Computed values

Formula; Space group; System; Method; Remark; Result; measured
HfSSe; C2/m; -; HSE06@PBE; -; computed smallest direct gap 1.431 eV; -
ordered PbS0.5Se0.5; -; sheet, +1% uniaxial strain in its plane, at right angles to a shortest lattice vector; r²SCAN; -; "energy relative to the unstrained cell 0.321 meV/atom; uniaxial stress, positive in tension 0.211 N/m"; -
α-yttrium; -; -; PBEsol+SOC; doubtful; mean Fermi velocity 2.608 10⁵ m/s; -
GaAlPSb; Pmm2; +2% biaxial strain in the (010) plane, other dimensions held; r²SCAN; -; lowest optical phonon at the zone centre (negative if imaginary) 86.40 cm⁻¹; -
Co4FePt3; I4/mmm; -; r2SCAN+rVV10; -; magnetic moment 1.5 μB/atom; -
rutile germanium dioxide; -; +2% biaxial strain in the (100) plane, other dimensions held; HSE06@PBE; -; computed smallest direct gap 2.356 eV; unstrained GeO2 (rutile, P42/mnm): band gap 4.68 eV (10 K, optical absorption)
tetragonal lead tin fluoride; -; -; rev-vdW-DF2; -; computed band gap 3.4 eV; PbSnF4 (fluorite, Fm-3m): band gap 3.5 eV (quenched to room temperature)
TiTa2Nb2N5; R3m; at 4 GPa; GGA-PBE; -; change in volume -1.267 %; -
WSTe; P-6m2; -; optB88-vdW; -; formation energy -0.4 eV/atom; -
Cr2Ge2O7; C2/m; -; PBE+U; -; computed gap between filled and empty bands at the mesh's k-points, which can be wider than the band gap (0 if under 0.1 eV) 2.85 eV; -
Fe4Co3; R3; at 10 GPa; LAK; -; "density of states within about 0.2 eV of the Fermi level 0.763 states/eV per atom; spin polarisation near the Fermi level -68.26 %; largest spin moment on one atom 2.831 μB"; -
anatase TiO2; I41/amd; +2% biaxial strain in the (001) plane; GGA-PBEsol; -; strain normal to the (001) plane -2.772 %; -
ScGaAl2N4; P-42m; -; SevenNet-0+D3(BJ) (machine-learned potential); -; elastic constant C44 104.7 GPa; -
Sr2TiSnO6; P4/mmm; at 2 GPa; GGA-PBEsol; -; volume 12 Å³/atom; -
titanium nitride (TiN); -; at 9 GPa; GGA-PBE; -; "elastic constant C44 171.0 GPa; Poisson's ratio (Hill average) 0.233; longitudinal speed of sound in a polycrystal 10.32 km/s; transverse speed of sound in a polycrystal 6.084 km/s; elastic Debye temperature 954.4 K"; "TiN (Fm-3m) at ambient pressure: Poisson's ratio 0.222 (ceramic, hot isostatically pressed at 180 MPa, about 99.3% dense, vibrating discs), longitudinal speed of sound 9.4 km/s (Brillouin scattering), transverse speed of sound 5.72 km/s (Brillouin scattering); TiN (cubic, Fm-3m) at ambient pressure: C44 170 GPa; TiN (rock-salt (B1), Fm-3m) at ambient pressure: Debye temperature 636 K"
ScAlN2; P3m1; -; r2SCANh; -; computed band gap 3.9 eV; -
V2CN; P4/mmm; -2.4% biaxial strain in the (110) plane; GGA-PBE; -; lowest optical phonon at the zone centre (negative if imaginary) 159.5 cm⁻¹; -
Zr3Pt; P63/mmc; -; r²SCAN; -; density of states within about 0.2 eV of the Fermi level 1.000 states/eV per atom; -
W3O8; Cmmm; -1.5% biaxial strain in the (001) plane; CHGNet 0.3.0 (machine-learned potential); -; volume 12 Å³/atom; -
sodium bismuth sulfide (NaBiS2); P-6m2; -; GGA-PBEsol; -; hole mass (harmonic mean over directions) 0.740 m_e; -
Sr2SnPbO6; P4/mmm; -; SevenNet-l3i5 (machine-learned potential); -; "shear modulus (Hill average) 52.51 GPa; Young's modulus (Hill average) 137.4 GPa; elastic constant C11 233.8 GPa; elastic constant C12 62.01 GPa; elastic constant C13 61.88 GPa; elastic constant C33 234.5 GPa"; -
Al4TeSeS2; P3m1; -0.75% uniaxial strain along [1-100]; PBE+D3(BJ); -; "lattice constant a 3.705 Å; lattice constant c 16.17 Å; density 3.255 g/cm³; mean distance to the nearest neighbour 2.434 Å; shortest distance from S to its first shell of neighbours 2.357 Å; longest distance from S to its first shell of neighbours 2.365 Å"; -
Li3Al2Bi2; C2/m; -; GGA-PBEsol; -; density of states within about 0.2 eV of the Fermi level 0.220 states/eV per atom; -
C14 HfAl2; P63/mmc; -; r²SCAN; -; "lattice constant a 5.222 Å; lattice constant c 8.652 Å; density 7.557 g/cm³; mean distance to the nearest neighbour 2.738 Å; shortest distance from Hf to its first shell of neighbours 3.064 Å; longest distance from Hf to its first shell of neighbours 3.216 Å"; a = 5.244 Å (MgZn2 type (C14)), density 7.532 g/cm³ (X-ray)
NbCrCN; P3m1; -; GGA-PBE; -; volume 10 Å³/atom; -
KLuS2; R-3m; -; revPBE+D3(BJ); -; hole mass (harmonic mean over directions) 0.509 m_e; -
lutetium niobate (LuNbO4); P2/c; +1.5% biaxial strain in the (001) plane; r²SCAN; -; volume 12 Å³/atom; -
Hf2ZrNb2N5; R-3m; -2% biaxial strain in the (0001) plane; GGA-PBE; -; volume 11 Å³/atom; -
gadolinium oxide (Gd2O3); P-3m1; on the lattice of La2O3; PBE0; -; computed band gap 5.4 eV; unstrained Gd2O3 (Ia-3): band gap 5.3 eV (approximate)
ScGe2SbS5; P3m1; -; rev-vdW-DF2; doubtful; electron effective mass 0.77 m_e; -
KLiTa2O6; Pmm2; +1.6% uniaxial strain along [010], other dimensions held; GGA-PBE; -; computed smallest direct gap 2.248 eV; -
ordered AlAs0.5Sb0.5; P3m1; +2% uniaxial strain along [1-100]; PET-OMAD-S+D3(BJ) (machine-learned potential); without LO-TO splitting; highest zone-center phonon 360 cm-1; -